compound	symmetry	case	theory	remark	result	measured
MgV2O6	C2/m	(110) surface, 13.0 Å film	DFT (PBEsol)	-	valence band maximum below the vacuum level 7.47 eV	-
ZrSiO4	No. 141	(110) surface, 9.4 Å film	PBE0@PBE	-	theoretical smallest direct gap 7.146 eV	-
CdInAlO4	No. 160	(11-20) surface, 5.0 Å film	PBE+D3	-	valence band maximum below the vacuum level 5.69 eV	-
GeSi3C3Sn	No. 156	neutral carbon vacancy defect (VC) (site 2 of 3), 32-atom cell	DFT (PBEsol)	-	density of states N(E) averaged over approximately E_F ± 0.4 eV 0.167 states/eV per atom	-
PdSeS	No. 14	(010) surface, 11.4 Å film	DFT (PBE)	doubtful: it includes the strain energy of another functional's geometry	surface energy 0.49 J/m²	-
InN	No. 216	(110) surface, 10.6 Å film	DFT (PBEsol)	-	surface energy 1.47 J/m²	-
Mo4STe7	No. 6	nanosheet, 2 layers	vdW-DF-cx	doubtful	workfunction 4.49 eV	-
CoAuCuIn	No. 216	(110) surface, 4.3 Å film	DFT-LDA	-	surface energy 1.35 J/m²	-
Al3In2GaSe6	-	nanosheet	PBE0@PBE	doubtful	EA 3.08 eV	-
Si2N2O	No. 36	-	DFT (PBEsol)	-	V/N 12.0 A^3/atom	volume 11.82 Å³/atom (diffraction)
Sn4S6TeSe	No. 8	-	PET-OMAD-S (machine-learned potential)	-	B_0 38 GPa	-
SnGeO4	No. 7	-	r2SCAN meta-GGA	-	mass density 4.190 g/cm³; mean nearest-neighbour distance 1.811 Å; lattice parameter along the a axis 5.181 Å; unit-cell parameter b 7.780 Å; cell length c 5.029 Å; lattice angle β of the conventional cell 93.32 degrees	-